cadmium thiogallate (CdGa2S4) / DD-r2SCANH with spin-orbit coupling / calculated bandgap energy: 3.88 eV; vs measured: band gap = 3.44 eV (single crystal, photoelectric measurements)
Cr5 Si3 (I4/mcm, tetragonal), no spin / r2SCAN / formation energy per atom: -0.13 eV/atom; vs measured: Cr5 Si3 (I4/mcm): formation enthalpy = -270 kJ/mol
F6 Li1 Pd2 (P4_2nm, tetragonal) / r2SCAN / formation energy ΔEcp relative to the most competing phases: 30 meV per atom
LiAsF6 (R-3) / r2SCAN0 / calculated minimum direct energy gap: 10.21 eV / density: 3.57 g/cm^3 / formation energy ΔEcp relative to the most competing phases: -145 meV per atom
Cd1 O3 S1 (P2_1/c, monoclinic) / r2SCAN / elastic shear modulus: 18.6 GPa / modulus of elasticity in tension: 49 GPa
Li1 P2 Rb1 Si1 (Cccm, orthorhombic) / r2SCAN+rVV10 / magnetic moment: 0.00 Bohr magnetons per atom
Ge1 Mn1 Na1 (P4/nmm, tetragonal) / r2SCAN / maximum local magnetic moment: 3.91 Bohr magnetons / saturation magnetization: 0.70 T / modulus of the electron spin polarization P(EF): 12 % / energy by which FM order is favored over the best competing order: 16 meV per magnetic atom
O2 Ti1 (Pmmn, orthorhombic), no spin / r2SCAN / formation energy per atom: -3.25 eV/atom; vs measured: O2 Ti1 (rutile, P42/mnm): formation enthalpy = -932 kJ/mol (298 K)
NaVW2O8 (P2/c) / r2SCAN+U / elastic shear modulus: 52 GPa / modulus of elasticity in tension: 134 GPa
Br3 I2 Ta1 (Pmmn, orthorhombic) / rev-vdW-DF2 / magnetic moment: 0.00 Bohr magnetons per atom
Ca2 Cr1 O6 Os1 (P2_1/m, monoclinic) / r2SCAN+U / maximum local magnetic moment: 2.30 Bohr magnetons / saturation magnetization: 0.00 T / energy by which FM order is favored over the best competing order: -141 meV per magnetic atom
NaNbO3 (Fd-3m) / r2SCAN / density: 3.86 g/cm^3 / atomisation energy per atom: 5.83 eV/atom; vs measured: NaNbO3 (orthorhombic, Pbcm): density = 4.55 g/cm³
I2 La2 Te1 (P-3m1, trigonal) / vdW-DF-cx / formation energy per atom: -1.52 eV/atom
ScNi3Zn2 (P6/mmm) / PBE / volume: 14.2 Å³/atom
SmDy2O4I (Cmcm) / PBE / density: 7.41 g/cm^3
Cu1 Li1 O1 (P4_2/ncm, tetragonal) / r2SCAN+rVV10 / formation energy per atom: -1.26 eV/atom; vs measured: Cu1 Li1 O1 (I4/mmm): formation enthalpy = -391.9 kJ/mol (powder, 298 K, oxide melt drop solution calorimetry)